compound & symmetry & case & method & remark & result & measured \\
\hline
AlSiO3 & P-31m & +2% uniaxial strain along [1-100] & r2SCAN & doubtful & electron effective mass 1.22 m_0 & - \\
AgSn2Sb & Imma & - & r2SCAN & - & atomic volume 26.3 Å^3/atom & - \\
krypton & P6_3/mmc & - & DD-r²SCANH & - & theoretical minimum direct energy gap 12.11 eV; 50th-percentile optical transition energy 17.80 eV & Kr (solid, Fm-3m): band gap 11.6 eV (single crystal) \\
A15 V3Sn & - & -0.5% biaxial strain in the (111) plane & HSE12s & - & atomic volume 14.7 Å^3/atom & unstrained V3Sn (Pm-3n): volume 15.39 Å³/atom (diffraction) \\
AuPd2CuSn2 & P3m1 & - & r²SCAN+D3(BJ)+SOC & - & density of electronic states g(E) within roughly 0.2 eV on either side of the Fermi level 0.283 states/eV per atom & - \\
Ru4Pt3 & Imm2 & - & PET-OMat-S (machine-learned potential) & without LO-TO splitting & ω_max(Γ) 212 cm⁻¹ & - \\
Ga4NSb3 & P3m1 & - & r2SCAN & - & atomic volume 24.5 Å^3/atom & - \\
UNi5 & F-43m & +4.5% biaxial strain in the (111) plane & LDA+SOC & - & E(ε) − E(0) 49.99 meV/atom; average of the two in-plane principal stresses (tension taken as positive) 13.80 GPa & - \\
IrAgNi2Al4 & R-3m & - & LDA & - & ΔE_f -0.59 eV atom⁻¹ & - \\
CaAu4In2 & I4/mmm & - & r2SCAN & - & unit-cell parameter a 7.102 angstrom; lattice constant c 5.765 angstrom; ρ_calc 12.08 g cm⁻³; average nearest-neighbor distance ⟨d_NN⟩ 2.862 angstrom; shortest bond length from Au to its first coordination sphere 2.809 angstrom; distance from gold to the furthest atom in its first coordination sphere 3.067 angstrom & - \\
ScBi3Ru2O9 & C2/m & at 20 GPa & PBEsol & - & theoretical band gap 0.00 eV & - \\
Co7Pd2 & P-62m & - & PET-OMat-S (machine-learned potential) & without LO-TO splitting & ω_max(Γ) 293 cm⁻¹ & - \\
Li3O2 & R-3m & - & r2SCAN & - & atomic volume 13.1 Å^3/atom & - \\
LaAu4Pb3 & P4/mmm & - & r2SCAN & - & stiffness matrix element C44 8.74 GPa; VRH Poisson's ratio 0.400; speed of sound (longitudinal, polycrystalline) 2.553 km s⁻¹; aggregate shear-wave velocity V_S 1.041 km s⁻¹; Debye temperature derived from elastic moduli 118.9 K & - \\
Li2Al2SeS3 & Amm2 & P1 order with 50% unlike pairs & HSE06 & - & ρ_calc 2.447 g cm⁻³; average nearest-neighbor distance ⟨d_NN⟩ 2.281 angstrom; unit-cell parameter a 7.833 angstrom; b-axis lattice constant 7.742 angstrom; lattice constant c 10.88 angstrom & - \\
SiNiGe & Pnma & - & r2SCAN & - & theoretical band gap 0.00 eV & - \\
CaCo5 & P6/mmm & - & PBEsol+DMFT & - & largest long-lived d-shell local moment in the paramagnetic state 1.077 Bohr magnetons; largest instantaneous d-shell magnetic moment 1.655 Bohr magnetons; quasiparticle mass enhancement 1/Z 3.105 & - \\
ramsdellite titanium dioxide & - & +1% biaxial strain in the (100) plane & HSE06 & - & theoretical band gap 4.09 eV & unstrained TiO2 (anatase, I41/amd): band gap 3.2 eV \\
Mn3Se4 & P6_3/m & spins ferromagnetic & SCAN & - & density of electronic states g(E) within roughly 0.4 eV on either side of the Fermi level 0.425 states/eV per atom; spin polarisation near the Fermi level 97.86 %; max. atomic spin moment m_s 4.195 Bohr magnetons & - \\
Hf5ZrSe8 & P1 & +1% uniaxial strain along [001] & r2SCAN & - & atomic volume 22.1 Å^3/atom & - \\
WOs2Ga & P4/mmm & - & r2SCAN & - & atomic volume 14.4 Å^3/atom & - \\
InGaTi5Sb7 & R3m & - & r2SCAN & - & ρ_calc 5.768 g cm⁻³; average nearest-neighbor distance ⟨d_NN⟩ 2.744 angstrom; unit-cell parameter a 4.619 angstrom; lattice constant c 59.66 angstrom; mean distance between the titanium site and the 4 closest atoms 2.800 angstrom & - \\
GaSbSeTe2 & C2 & - & PBEsol & - & ρ_calc 6.099 g cm⁻³; average nearest-neighbor distance ⟨d_NN⟩ 2.672 angstrom; unit-cell parameter a 11.21 angstrom; b-axis lattice constant 6.996 angstrom; lattice constant c 7.300 angstrom; conventional-cell β 90.01 deg & - \\
Cu2InAlSe4 & Fmm2 & - & SCAN & - & 50th-percentile optical transition energy 4.494 eV & - \\